DFT results

formula	symmetry	case	method	static εr	expt.
strontium hafnate	Cmcm, orthorhombic	+3% biaxial strain in the (001) plane, other dimensions held	PBEsol	64	unstrained SrHfO3 (orthorhombic perovskite, Pnma): static permittivity = 26.2 (300 K, parallel-plate capacitance)
hafnium diselenide	I-42d, tetragonal	-	PBEsol	8	HfSe2 (CdI2 type, P-3m1): static permittivity = 38.2 (in the basal plane, 298 K, from oscillator fit to reflectance, infrared reflectance)
scheelite-type HfSiO4	I41/a	+2.4% biaxial strain in the (110) plane	PBEsol	16	unstrained HfSiO4 (amorphous): static permittivity = 11
BeCdO2	I-42d, tetragonal	at 3 GPa	PBEsol	11	-